cubic Po2S3O (Pn-3m) by rSCAN (remark: doubtful: it includes the strain energy of another functional's geometry) => formation enthalpy 0.13 eV atom⁻¹
monoclinic ReI3 (P21/m) by DFT (LDA) (remark: doubtful: it includes the strain energy of another functional's geometry) => formation enthalpy -0.42 eV atom⁻¹ [lab value: ReI3 (phase not stated): formation enthalpy -10 kJ/mol (single crystal, 298 K)]
rhombohedral Ba3Mg2In7 (R-3m) by DFT (LDA) (remark: doubtful: it includes the strain energy of another functional's geometry) => formation enthalpy -0.46 eV atom⁻¹
monoclinic TaPt2Se5Te (Cm) by DFT-PBEsol (remark: doubtful: it includes the strain energy of another functional's geometry) => formation enthalpy -0.44 eV atom⁻¹
scheelite-type SrCrO4 by r2SCAN+rVV10 => formation enthalpy -2.59 eV atom⁻¹ [lab value: SrCrO4 (monoclinic, P21/c): formation enthalpy -1435 kJ/mol, or -2.479 eV/atom]
Ti3GaC (Cmcm) by DFT (r2SCAN) => formation enthalpy -0.79 eV atom⁻¹
orthorhombic Ti3Co4Ge4 (Immm) by MACE-MPA-0 (machine-learned potential) => formation enthalpy -0.50 eV atom⁻¹
Pb3SnO6 (R-3) by DFT-PBEsol => formation enthalpy -1.20 eV atom⁻¹
monoclinic Ba2Si3O8 (P21/c) by DFT-PBEsol => formation enthalpy -3.02 eV atom⁻¹ [lab value: formation enthalpy -4194 kJ/mol (298 K, calorimetry)]
TiRh3 (P63/mmc) by DFT (r2SCAN) => formation enthalpy -0.65 eV atom⁻¹
monoclinic Ba2CaAl2P4 (C2/m) by hybrid DFT (HSE06) => formation enthalpy -1.11 eV atom⁻¹
cubic W3Sn (Pm-3n) by WC => formation enthalpy 0.33 eV atom⁻¹
triclinic Pt7Cu4 (P-1) by DFT-PBEsol => formation enthalpy -0.10 eV atom⁻¹
monoclinic Ga2Al5P5As2 (Cm) by DFT (r2SCAN) => formation enthalpy -0.65 eV atom⁻¹
orthorhombic Nb3Hf2VGeSi2 (Amm2) by SevenNet-l3i5 (machine-learned potential) => formation enthalpy -0.52 eV atom⁻¹
orthorhombic ordered Zr0.4Ti0.6N (Immm) by r2SCAN+SOC (remark: doubtful: it includes the strain energy of another functional's geometry) => formation enthalpy -1.88 eV atom⁻¹
orthorhombic CaMg5Cu2 (Immm) by OFR2 (remark: doubtful: it includes the strain energy of another functional's geometry) => formation enthalpy -0.05 eV atom⁻¹
Nb8TaAl3Mo4 (Pm-3m) by MS1 (remark: doubtful: it includes the strain energy of another functional's geometry) => formation enthalpy -0.12 eV atom⁻¹
monoclinic Ta2Nb3Fe (Cm) by WC (remark: doubtful: it includes the strain energy of another functional's geometry) => formation enthalpy -0.01 eV atom⁻¹
trigonal Pt7Ag2 (P-31m) by rev-vdW-DF2 (remark: doubtful: it includes the strain energy of another functional's geometry) => formation enthalpy 0.03 eV atom⁻¹
orthorhombic TiIr (Cmcm) by SevenNet-l3i5 (machine-learned potential) => formation enthalpy -0.87 eV atom⁻¹
Cu2InAlTe4 (I-4) by PET-OMat-S (machine-learned potential) => formation enthalpy -0.31 eV atom⁻¹
MgPdNiIn (F-43m) by hybrid DFT (HSE06) (remark: doubtful: it includes the strain energy of another functional's geometry) => formation enthalpy -0.53 eV atom⁻¹
orthorhombic ScCuSnSe2Te (Cmcm) by hybrid DFT (HSE06) (remark: doubtful: it includes the strain energy of another functional's geometry) => formation enthalpy -0.89 eV atom⁻¹